Computed values

SCAN gives hexagonal In1 P1 S2 (space group P$\bar{6}$m2) a mean atomic volume of 20.3 Å³/atom.
SevenNet-l3i5 (machine-learned potential) gives Ti2PtNiSi2 (space group Pmn21) (-0.75% biaxial strain in the (010) plane) a mean atomic volume of 14.1 Å³/atom.
PBEsol gives orthorhombic O4 Ti1 W1 (space group Cmmm) (+1% biaxial strain in the (010) plane) a mean atomic volume of 10.9 Å³/atom.
r2SCAN gives rhombohedral Ga1 In1 O4 Zn1 (space group R3m) a mean atomic volume of 11.6 Å³/atom.
PBEsol predicts that In5AlN6 (space group P-4m2) has a mean atomic volume of 14.6 Å³/atom.
PW91 gives cubic K1 O3 Ta1 (space group Pm$\bar{3}$m) a mean atomic volume of 12.9 Å³/atom. Measurements on it find a volume of 12.69 Å³/atom (298 K, diffraction).
PET-OMAD-S (machine-learned potential) predicts that orthorhombic In2 Te3 (space group Imm2) (+3% uniaxial strain along [001]) has a mean atomic volume of 35.2 Å³/atom. As measured, unstrained In2 Te3 (F-43m) has a volume of 35.18 Å³/atom (diffraction).
SevenNet-l3i5+D3(BJ) (machine-learned potential) gives SnO2 (space group P6222) a mean atomic volume of 23.2 Å³/atom. When SnO2 (P42/mnm) is measured, the volume is 11.92 Å³/atom (diffraction).
EAM (force field) predicts that tetragonal Fe9 Pd1 Pt2 (space group P4/mmm) has a mean atomic volume of 12.2 Å³/atom.
PET-OMAD-S+D3(BJ) (machine-learned potential) gives triclinic Pt1 S4 Zr1 (space group P$\bar{1}$) a mean atomic volume of 18.8 Å³/atom.
GFN1-xTB (tight binding) gives CoNi3GeSi3 (space group Pm) (remark: doubtful: it relaxed to a cell whose proportions differ from the given one's by over 8%) a mean atomic volume of 13.3 Å³/atom.
rSCAN gives CuAu-ordered In$_{0.5}$Ga$_{0.5}$Sb a mean atomic volume of 32.1 Å³/atom.
PBE predicts that wurtzite InSb (space group P6$_3$mc) (+1% biaxial strain in the (11-20) plane) has a mean atomic volume of 37.0 Å³/atom. In the lab, unstrained InSb (F-43m) shows a volume of 34.12 Å³/atom (diffraction).
PET-OMat-S (machine-learned potential) gives tetragonal Ag1 Ce1 Cu1 Ge2 (space group I$\bar{4}$m2) (-0.5% biaxial strain in the (001) plane) a mean atomic volume of 19.1 Å³/atom.
PBE gives cubic Bi1 O3 Rb1 (space group Pm$\bar{3}$m) (-1.6% uniaxial strain along [110]) a mean atomic volume of 16.6 Å³/atom.
LDA predicts that Al1 As1 has a mean atomic volume of 22.2 Å³/atom. Experiment gives Al1 As1 (F-43m) a volume of 22.67 Å³/atom (diffraction).